First-principles data

Cd$_{3}$PbS$_{4}$ [Pm] (+1.5% (001) biaxial strain) was studied in LAK, where its directional harmonic mean hole mass ⟨1/m$_{h}$*⟩⁻¹ equals 0.908 m₀, its E$_{strain}$ equals 2.401 meV per atom and its ⟨σ$_{∥}$⟩ (tension positive) equals 0.857 GPa. When unstrained Ba3GeO (orthorhombic inverse perovskite, Pnma) is measured, the band gap is 0.58 eV (ceramic, 300 K, diffuse reflectance). Ba$_{3}$GeO [Pm$\bar{3}$m] (lattice fixed to that of Ba$_{3}$SnO) was studied in PBEsol, where its theoretical band gap equals 0.0 eV. D023 MnPd$_{3}$ was studied in SCAN, where its theoretical band gap equals 0.0 eV. Within GW (G0W0@r²SCAN), Pb$_{5}$S$_{3}$Te$_{3}$Zn [P3m1] is found to have a theoretical E$_{g}$^dir of 1.319 eV and a median optical transition energy of 3.068 eV. Ag$_{6}$Au$_{2}$P [Immm] was studied in HSE06, where its V/N equals 17 Å3/atom. Within optB88-vdW, Se$_{4}$Te$_{2}$V$_{3}$ [P3m1] is found to have a magnetic moment per atom of 0.3 Bohr magnetons per atom. CaMgP$_{4}$Sn$_{2}$ [I$\bar{4}$] was studied in r²SCAN, where its electron effective mass m* equals 0.20 m₀. Within r²SCAN, PbCu2O3 [Cmmm] is found to have a volumetric mass density of 7.745 g/cm3, a mean distance to the closest neighbouring atom of 2.021 Å, an a-axis lattice constant of 3.907 Å, a b of 11.60 Å, a length of lattice vector c of 3.617 Å and a mean distance d$_{avg}$ of the 8 nearest atoms from the Pb site of 2.682 Å. Au$_{5}$CoFePt [Pmm2] was studied in PBEsol, where its a-axis lattice constant equals 3.862 Å, its b equals 4.033 Å, its length of lattice vector c equals 7.926 Å, its volumetric mass density equals 17.42 g/cm3 and its mean distance to the closest neighbouring atom equals 2.691 Å. Within PET-MAD-S 1.6 (machine-learned potential), Br$_{6}$CaSi [R$\bar{3}$] (remark: without LO-TO splitting) is found to have a highest-frequency Γ mode without LO–TO splitting of 320 1/cm. Within HSEsol, AsGa$_{3}$PSb [P3m1] is found to have a theoretical band gap of 0.2 eV. CoMn$_{3}$NiPt [P4mm] was studied in PBEsol, where its magnetic moment per atom equals 2.2 Bohr magnetons per atom. ClGeH$_{3}$ [Cmc2$_{1}$] (lattice fixed to that of SiH$_{3}$Cl) was studied in HSE06+D3, where its electron effective mass m* equals 0.57 m₀. H$_{6}$PdRb$_{2}$ [Fm$\bar{3}$m] was studied in SOGGA, where its V/N equals 17 Å3/atom. Within PET-MAD-S 1.6 (machine-learned potential), AuPd$_{7}$ [Fm$\bar{3}$m] is found to have a Hill shear modulus of 37.35 GPa, a Young's modulus E in the Hill approximation of 104.0 GPa, an elastic modulus C$_{11}$ of 186.2 GPa, an elastic modulus C$_{12}$ of 148.0 GPa, an elastic modulus C$_{44}$ of 58.36 GPa and a Voigt-Reuss-Hill Poisson ratio ν$_{VRH}$ of 0.392. AsErPd [F$\bar{4}$3m] was studied in MS-B86bl, where its magnetic moment per atom equals 1.0 Bohr magnetons per atom. Na2VS2F [C2/m] (at 16 GPa) was studied in PBEsol, where its V/N equals 13 Å3/atom. In the lab, unstrained S3Y2 (P21/m) shows a volume of 23.57 Å³/atom (293 K, diffraction). S$_{3}$Y$_{2}$ [Fddd] (+2% (001) biaxial strain) was studied in r²SCAN, where its V/N equals 27 Å3/atom. Within HSE06, GaIn$_{8}$Si [P1] is found to have a mean density of states in a window of roughly ±0.2 eV centred on E$_{F}$ of 0.393 states/eV per atom. ZnHgSi2P4 [I-4] was studied in PET-OMat-S (machine-learned potential), where its lowest zone-center optical phonon frequency (negative if imaginary) equals 66.92 1/cm. AlAuSe$_{2}$ [I$\bar{4}$2d] was studied in HSE06, where its formation energy from the elements equals -0.6 eV atom⁻¹. As measured, GeMg2 (Fm-3m) has a bulk modulus of 54.6 GPa (Voigt average from measured stiffnesses). Within PET-OMat-S (machine-learned potential), cubic GeMg$_{2}$ is found to have a compression modulus of 51 GPa. As measured, C10H8N2 (P21/c) has a = 3.975, b = 9.263, c = 11.591 Å (100 K, diffraction, on the paper's own axes). Within HSE06+D3, C$_{10}$H$_{8}$N$_{2}$ [P2$_{1}$/c] (+1% [001] uniaxial strain) is found to have an a-axis lattice constant of 3.952 Å, a b of 9.186 Å, a length of lattice vector c of 11.62 Å, a volumetric mass density of 1.230 g/cm3, a mean distance to the closest neighbouring atom of 1.163 Å and a smallest first-neighbour distance of nitrogen of 1.169 Å. Within HSE06, In2Al5P6As [R3m] (-0.75% biaxial strain in the (11-20) plane) is found to have an a-axis lattice constant of 3.956 Å, a length of lattice vector c of 67.69 Å, a volumetric mass density of 3.374 g/cm3, a mean distance to the closest neighbouring atom of 2.379 Å, a smallest first-neighbour distance of arsenic of 2.429 Å and a longest As bond length in the first coordination shell of 2.611 Å.